HSE06 hybrid DFT run on FeNi4 [I4/m] (remark: doubtful; without LO-TO splitting) finished: highest phonon wavenumber at q = 0 (without LO–TO splitting) = 273 1/cm
MACE-MPA-0 (machine-learned potential) run on Au2 In1 Sb1 [Pm, No. 6], +1.5% strain along [010], no Poisson relaxation (remark: without LO-TO splitting) finished: highest phonon wavenumber at q = 0 (without LO–TO splitting) = 122 1/cm
DFT (PBEsol) run on Hf2 N6 Nb1 Zr3 [P3m1, No. 156] (remark: without LO-TO splitting) finished: highest phonon wavenumber at q = 0 (without LO–TO splitting) = 540 1/cm
r2SCAN meta-GGA run on As1 Ga1 In4 P4 [R3m, No. 160] (remark: without LO-TO splitting) finished: highest phonon wavenumber at q = 0 (without LO–TO splitting) = 359 1/cm
PET-OMAD-S (machine-learned potential) run on rock-salt InN [Fm-3m], -1% uniaxial strain along [111] (remark: without LO-TO splitting) finished: highest phonon wavenumber at q = 0 (without LO–TO splitting) = 300 1/cm [measured: InN (F-43m): highest zone-centre phonon 457 cm⁻¹ (film, Raman scattering)]
PET-OMAD-S (machine-learned potential) run on Cr2 V3 W7 [Immm, No. 71], biaxially strained by +2.4% in the (100) plane (remark: without LO-TO splitting) finished: highest phonon wavenumber at q = 0 (without LO–TO splitting) = 287 1/cm
r²SCAN+rVV10 run on S8 Sn1 Ta2 W1 [P3m1, No. 156], at the lattice parameters of Ta2WSnSe8 (remark: without LO-TO splitting) finished: highest phonon wavenumber at q = 0 (without LO–TO splitting) = 400 1/cm
r2SCAN meta-GGA run on Ag4 Ca1 Sr5 Zn2 [C2/m, No. 12], at 2 GPa (remark: without LO-TO splitting) finished: highest phonon wavenumber at q = 0 (without LO–TO splitting) = 168 1/cm